DFT results

[DFT (PBEsol)] TiHfCN [P4/mmm], neutral N vacancy, 32-atom cell, from the pure elements: E_f = 2.8 eV
[PBE+D3(BJ)] CuSnO₂ [P4mm, #99]: electronic density of states near the Fermi level (within about 0.2 eV) = 0.461 states/eV per atom, Fermi velocity averaged over the Fermi surface = 3.224 10⁵ m/s
[PET-OMAD-S (machine-learned potential)] marcasite-type RuSb2 [Pnnm], (100) surface, 15.0 Å film: γ_surf = 1.7 J m-2
[DFT (PBEsol)] TaP [I4₁md, #109]: cell parameter a = 3.309 angstrom, lattice parameter c = 11.29 angstrom, ρ = 11.39 g/cm^3, mean distance to the closest neighbouring atom = 2.511 angstrom, average distance between Ta and its 6 nearest neighbours = 2.516 angstrom [experimental value: a = 3.32, c = 11.34 Å (body-centred tetragonal, non-centrosymmetric, single crystal, 300 K, x-ray diffraction), density = 11.15 g/cm³ (tetragonal, theoretical density)]
[DFT (PBE)] TiSiC₂ (101̄0) surface [P6₃mc, #186], 13.8 Å film: γ_surf = 1.7 J m-2
[DFT (PBEsol)] GaAlO₃ [Cm, #8], Sn on the Ga site (Sn_Ga) (6-fold site), 16.7% Sn: cell parameter a = 12.24 angstrom, unit cell dimension b = 3.025 angstrom, lattice parameter c = 5.785 angstrom, average bond length at the dopant site (6 nearest neighbors) = 2.152 angstrom, lattice volume change on a per-atom basis = 4.029 %
[DFT (PBE)] Cu₂NiSn (100) surface [Ama2, #40], 6.5 Å film: electron work function = 4.5 eV
[PBE+U] ScLa₂FeO₆ [R3̄, #148] (remark: not the ground state; doubtful): me* = 1.85 m_e
[DFT (PBE)] Hf, thin (101̄0)-oriented layer, about 11 Å thick, with Ta for the outermost Hf: electron work function = 4.9 eV
[DFT-LDA] alpha-TiCl₃: electronic density of states near the Fermi level (within about 0.2 eV) = 0.675 states/eV per atom, spin polarization near EF = 95.48 %, largest atomic spin magnetic moment = 0.845 Bohr magnetons
[DFT (PBEsol)] L1₁-ordered PtCu: cell parameter a = 2.704 angstrom, lattice parameter c = 12.76 angstrom [experimental value: a = 2.7, c = 12.9 Å (L1_1 (rhombohedral, ordered))]
[r2SCAN+rVV10] TiW₂ (100) surface [Fmmm, #69], 9.5 Å film: electron work function = 4.2 eV
[vdW-DF-cx] Ta₂Nb₂AsP₃ [C2, #5], Hf on the Nb site (Hf_Nb) (site 1 of 2), 25% Hf (remark: doubtful): electronic density of states near the Fermi level (within about 0.4 eV) = 0.319 states/eV per atom
[DFT (PBEsol)] ordered In₀.₅Al₀.₅As (112̄0) surface [P3m1, #156], 6.2 Å film: electron affinity χ = 4.5 eV
[PET-OMat-S (machine-learned potential)] B2 RuAl (110) surface, 6.4 Å film: γ_surf = 2.1 J m-2
[r2SCAN+D3(BJ)] ordered WS₀.₇₅Se₁.₂₅ [P3m1, #156], As on the S site (As_S) (site 3 of 3), 16.7% As: calculated width of the largest electronic gap close to EF = 0.224 eV, calculated energy of the lowest unoccupied state relative to the highest occupied state = 0.000 eV